First-principles data

GW (G0W0 from PBE) run on ordered In0.25Ga0.25Al0.5P (Pm, No. 6), 1/1 superlattice finished: calculated band gap = 2.05 eV
LDA run on 4H-ZnS finished: calculated band gap = 2.09 eV [lab value: band gap 3.85 eV (4H)]
GGA-PBEsol run on ordered Cd0.5Zn0.25Hg0.25S0.5Se0.5 (R3m, No. 160), 1/1 superlattice finished: calculated band gap = 0.00 eV
rSCAN run on ordered InP0.5Sb0.5 (P-4m2, No. 115) finished: calculated band gap = 0.00 eV
SCAN run on HfGe (P63/mmc) finished: calculated band gap = 0.00 eV [lab value: HfGe (Pnma): band gap 0 eV (metallic, no gap)]
GGA-PBEsol run on 2H-AgCoO2 (remark: doubtful) finished: calculated band gap = 0.35 eV
SCAN run on NbN (I41md, No. 109) finished: calculated band gap = 0.51 eV [lab value: NbN (Fm-3m): band gap 0 eV (a metal, no gap)]
HSE06@PBE run on rock-salt CaTe finished: calculated band gap = 2.34 eV [lab value: optical gap 4.1 eV]
GGA-PBE run on CaMgAsI (Pmm2, No. 25) finished: calculated band gap = 1.10 eV
HSE06@PBE run on SbAsS2I2 (Pmc21), 4 + 4 superlattice finished: calculated band gap = 1.94 eV
GGA-PBEsol run on ordered CuTa0.5Nb0.5O3 (R32, No. 155), 2/2 superlattice finished: calculated band gap = 0.39 eV
HSE06+D3(BJ) run on Na6BiP (P-6m2, No. 187), 3/3 superlattice finished: calculated band gap = 0.29 eV
HSE06 run on MoTe2, free-standing 2D crystal, 2L, θ = 180°, Te-over-hollow registry finished: calculated band gap = 1.58 eV
HSE06@PBE run on KTlPb2I6 (Amm2, No. 38), 1/1 superlattice finished: calculated band gap = 2.90 eV
HSE06@PBE run on BaSrZnMoO6 (F-43m), 1 + 1 superlattice finished: calculated band gap = 4.08 eV
PBEsol0 run on ordered Si0.5Ge0.5 (Pmma, No. 51), 4/4 superlattice (remark: doubtful: differences from other cells or methods may come from unequal k-meshes, smearings or other settings) finished: calculated band gap = 1.67 eV [lab value: Si0.5Ge0.5 (alloy, amorphous): optical gap 1.43 eV (film, hydrogenated a-Si,Ge:H, about 50 at.% Ge, magnetron sputtered, Tauc plot)]